Computed values

## FeCo₂Pd in P4mm
PET-OMat-S (machine-learned potential) results
VRH shear modulus G: 69.29 GPa
Hill Young's modulus EH: 182.5 GPa
stiffness matrix element C11: 275.6 GPa
stiffness matrix element C12: 69.53 GPa
stiffness matrix element C13: 145.3 GPa
stiffness matrix element C33: 227.0 GPa

## Co₃ZnN in Pm3̄m
PET-OMat-S (machine-learned potential) results
VRH shear modulus G: 95.68 GPa
Hill Young's modulus EH: 245.5 GPa
stiffness matrix element C11: 348.7 GPa
stiffness matrix element C12: 108.6 GPa
stiffness matrix element C44: 82.18 GPa
polycrystalline Poisson's ratio ν (Hill average): 0.283

## Al3Ti2 in R-3m
EAM (force field) results
VRH shear modulus G: 20.93 GPa
Hill Young's modulus EH: 57.03 GPa
stiffness matrix element C11: 105.9 GPa
stiffness matrix element C12: 59.19 GPa
stiffness matrix element C13: 46.96 GPa
stiffness matrix element C33: 103.7 GPa

## Ti₂CuAl in Pmmm
MACE-MPA-0 (machine-learned potential) results
VRH shear modulus G: 48.46 GPa
Hill Young's modulus EH: 127.6 GPa
polycrystalline Poisson's ratio ν (Hill average): 0.316
vL (polycrystal): 5.961 km/s
isotropic aggregate VS: 3.091 km/s
Debye temperature from elastic constants: 415.4 K

## CuFePt₂F₁₂ in P1̄
PET-OMat-S (machine-learned potential) results
VRH shear modulus G: 18.82 GPa
Hill Young's modulus EH: 46.04 GPa

## Ag2GaFeTe4 in I-4
PET-OMat-S (machine-learned potential) results
VRH shear modulus G: 11.62 GPa
Hill Young's modulus EH: 31.67 GPa
stiffness matrix element C11: 49.01 GPa
stiffness matrix element C12: 35.06 GPa
stiffness matrix element C13: 32.87 GPa
stiffness matrix element C33: 46.54 GPa

## ordered BaHg₀.₅Zn₀.₅O₂ in P4/mmm
MACE-MPA-0 (machine-learned potential) results
VRH shear modulus G: 23.80 GPa
Hill Young's modulus EH: 62.36 GPa
stiffness matrix element C11: 102.5 GPa
stiffness matrix element C12: 48.07 GPa
stiffness matrix element C13: 27.55 GPa
stiffness matrix element C33: 87.62 GPa

## In6NAs5 in P3m1
MACE-MPA-0 (machine-learned potential) results
VRH shear modulus G: 19.04 GPa
Hill Young's modulus EH: 51.48 GPa
stiffness matrix element C11: 85.80 GPa
stiffness matrix element C12: 48.62 GPa
stiffness matrix element C13: 37.18 GPa
stiffness matrix element C33: 104.7 GPa

## WB₄ in Immm
MACE-MPA-0 (machine-learned potential) results
VRH shear modulus G: 193.1 GPa
Hill Young's modulus EH: 465.4 GPa
ω_max(Γ) of the simulation cell: 819.1 cm⁻¹
polycrystalline Poisson's ratio ν (Hill average): 0.205
vL (polycrystal): 7.722 km/s
isotropic aggregate VS: 4.705 km/s

## Sn3PtS7Se in R3m
PET-OMAD-S (machine-learned potential) results
VRH shear modulus G: 23.19 GPa
Hill Young's modulus EH: 57.71 GPa
stiffness matrix element C11: 63.36 GPa
stiffness matrix element C12: 18.96 GPa
stiffness matrix element C13: 22.22 GPa
stiffness matrix element C33: 90.29 GPa

## trigonal Te in P3121
DFT (LDA) results
VRH shear modulus G: 29.88 GPa
Hill Young's modulus EH: 74.92 GPa
stiffness matrix element C11: 75.92 GPa
stiffness matrix element C12: 19.22 GPa
stiffness matrix element C13: 46.55 GPa
stiffness matrix element C33: 107.5 GPa
measured: shear modulus 15.5 GPa (trigonal, polycrystal, 293 K), Young's modulus 41 GPa, C11 32.7 GPa (trigonal, single crystal), C12 9.1 GPa (single crystal), C13 24.5 GPa (single crystal), C33 71.7 GPa (single crystal)

## rock-salt SnS in Fm-3m
DFT-PBE results
VRH shear modulus G: 32.19 GPa
Hill Young's modulus EH: 80.51 GPa
stiffness matrix element C11: 130.8 GPa
stiffness matrix element C12: 15.30 GPa
stiffness matrix element C44: 21.30 GPa
polycrystalline Poisson's ratio ν (Hill average): 0.251
measured: SnS (Pnma): shear modulus 14.5 GPa (ultrasonic pulse echo), Young's modulus 39.6 GPa (ultrasonic pulse echo), Poisson's ratio 0.37 (ultrasonic pulse echo)

## delta′-NbN in P63/mmc, started as NiAs type
PET-OMat-S (machine-learned potential) results
VRH shear modulus G: 178.2 GPa
Hill Young's modulus EH: 445.9 GPa
stiffness matrix element C11: 477.2 GPa
stiffness matrix element C12: 193.8 GPa
stiffness matrix element C13: 170.9 GPa
stiffness matrix element C33: 694.5 GPa
measured: NbN (hexagonal epsilon-NbN, P63/mmc): shear modulus 200.5 GPa (ceramic, 300 K, ultrasonic interferometry); NbN (ε, hexagonal, P63/mmc): Young's modulus 483.4 GPa

## AgAuGa2O4 in P-6m2
DFT-PBEsol results
VRH shear modulus G: 52.76 GPa
Hill Young's modulus EH: 143.0 GPa
stiffness matrix element C11: 248.1 GPa
stiffness matrix element C12: 96.89 GPa
stiffness matrix element C13: 97.99 GPa
stiffness matrix element C33: 445.3 GPa

## BaCdAlSi₂ in P3m1
MACE-MPA-0 (machine-learned potential) results
VRH shear modulus G: 21.21 GPa
Hill Young's modulus EH: 54.87 GPa
stiffness matrix element C11: 73.44 GPa
stiffness matrix element C12: 25.89 GPa
stiffness matrix element C13: 30.62 GPa
stiffness matrix element C33: 78.87 GPa

## PdCoB2 in Pmn21
PET-OMat-S (machine-learned potential) results
VRH shear modulus G: 81.82 GPa
Hill Young's modulus EH: 220.1 GPa

## Cs₄SeS₄ in P4̄3m
DFT-PBEsol results
VRH shear modulus G: 6.76 GPa
Hill Young's modulus EH: 17.49 GPa
stiffness matrix element C11: 26.14 GPa
stiffness matrix element C12: 8.25 GPa
stiffness matrix element C44: 5.59 GPa

## Lu₂Zr₂O₇ pyrochlore
SevenNet-0 (machine-learned potential) results
VRH shear modulus G: 83.84 GPa
Hill Young's modulus EH: 216.7 GPa
stiffness matrix element C11: 314.1 GPa
stiffness matrix element C12: 103.8 GPa
stiffness matrix element C44: 72.02 GPa
polycrystalline Poisson's ratio ν (Hill average): 0.292

## ordered Mg₀.₂Cd₀.₂Zn₀.₆O in R3m
MACE-MPA-0+D3(BJ) (machine-learned potential) results
VRH shear modulus G: 34.62 GPa
Hill Young's modulus EH: 94.69 GPa
stiffness matrix element C11: 176.9 GPa
stiffness matrix element C12: 89.69 GPa
stiffness matrix element C13: 82.30 GPa
stiffness matrix element C33: 213.7 GPa

## Ca₂MgPdCd in Imm2
PET-OMat-S (machine-learned potential) results
VRH shear modulus G: 14.20 GPa
Hill Young's modulus EH: 38.11 GPa

## ordered Hg₀.₅Zn₀.₅Te in P6₃mc
DFT-PBE results
remark: doubtful
VRH shear modulus G: 14.70 GPa
Hill Young's modulus EH: 39.00 GPa
stiffness matrix element C11: 55.57 GPa
stiffness matrix element C12: 31.34 GPa
stiffness matrix element C13: 23.09 GPa
stiffness matrix element C33: 72.10 GPa

## CrFeSTe in P3m1
SevenNet-l3i5 (machine-learned potential) results
remark: doubtful: it relaxed to a cell whose proportions differ from the given one's by over 8%
VRH shear modulus G: 31.54 GPa
Hill Young's modulus EH: 78.68 GPa
stiffness matrix element C11: 121.0 GPa
stiffness matrix element C12: 52.61 GPa
stiffness matrix element C13: 30.49 GPa
stiffness matrix element C33: 51.68 GPa

## Ca₂TiMnO₆ in Fm3̄m, lattice fixed to that of Sr₂TiMnO₆
DFT-PBEsol results
VRH shear modulus G: 97.34 GPa
Hill Young's modulus EH: 242.4 GPa
stiffness matrix element C11: 297.7 GPa
stiffness matrix element C12: 89.04 GPa
stiffness matrix element C44: 92.94 GPa
maximum local spin moment: 2.600 μ_B

## LiZn7 in P-6m2
MACE-MPA-0 (machine-learned potential) results
VRH shear modulus G: 17.60 GPa
Hill Young's modulus EH: 47.92 GPa
stiffness matrix element C11: 75.53 GPa
stiffness matrix element C12: 47.76 GPa
stiffness matrix element C13: 48.39 GPa
stiffness matrix element C33: 78.47 GPa

## ordered Cd₀.₄Hg₀.₄Zn₀.₂Se in Imm2
Stillinger-Weber (force field) results
VRH shear modulus G: 24.81 GPa
Hill Young's modulus EH: 64.70 GPa
polycrystalline Poisson's ratio ν (Hill average): 0.304
vL (polycrystal): 3.617 km/s
isotropic aggregate VS: 1.920 km/s
Debye temperature from elastic constants: 213.5 K

## CoPd3GeSi3 in Pm
PET-OMat-S (machine-learned potential) results
VRH shear modulus G: 54.24 GPa
Hill Young's modulus EH: 145.1 GPa
polycrystalline Poisson's ratio ν (Hill average): 0.337
vL (polycrystal): 5.379 km/s
isotropic aggregate VS: 2.666 km/s
Debye temperature from elastic constants: 364.9 K

## CoNi₃Ge₂Si₂ in Pm
PET-OMat-S (machine-learned potential) results
VRH shear modulus G: 64.53 GPa
Hill Young's modulus EH: 170.3 GPa
polycrystalline Poisson's ratio ν (Hill average): 0.319
vL (polycrystal): 5.851 km/s
isotropic aggregate VS: 3.015 km/s
Debye temperature from elastic constants: 430.1 K

## RbKTe3 in Cmc21
MACE-MPA-0 (machine-learned potential) results
VRH shear modulus G: 5.75 GPa
Hill Young's modulus EH: 14.98 GPa
polycrystalline Poisson's ratio ν (Hill average): 0.302
vL (polycrystal): 2.268 km/s
isotropic aggregate VS: 1.208 km/s
Debye temperature from elastic constants: 114.9 K

## MnCo₂Ni in Pmm2
PET-OMat-S (machine-learned potential) results
VRH shear modulus G: 85.03 GPa
Hill Young's modulus EH: 208.5 GPa
polycrystalline Poisson's ratio ν (Hill average): 0.226
vL (polycrystal): 5.255 km/s
isotropic aggregate VS: 3.126 km/s
Debye temperature from elastic constants: 462.7 K

## Sc₄YN₅ in C2/m
PET-MAD-S 1.6 (machine-learned potential) results
VRH shear modulus G: 151.3 GPa
Hill Young's modulus EH: 354.2 GPa
polycrystalline Poisson's ratio ν (Hill average): 0.170
vL (polycrystal): 9.000 km/s
isotropic aggregate VS: 5.675 km/s
Debye temperature from elastic constants: 812.8 K

## BiScAl₂O₆ in R3
PET-OMat-S (machine-learned potential) results
VRH shear modulus G: 89.54 GPa
Hill Young's modulus EH: 226.2 GPa
stiffness matrix element C11: 330.6 GPa
stiffness matrix element C12: 136.8 GPa
stiffness matrix element C13: 72.38 GPa
stiffness matrix element C33: 241.8 GPa

## ordered Cd₀.₅Hg₀.₅Te in P3m1
DFT (LDA) results
VRH shear modulus G: 14.26 GPa
Hill Young's modulus EH: 38.72 GPa
stiffness matrix element C11: 65.49 GPa
stiffness matrix element C12: 38.47 GPa
stiffness matrix element C13: 30.66 GPa
stiffness matrix element C33: 77.22 GPa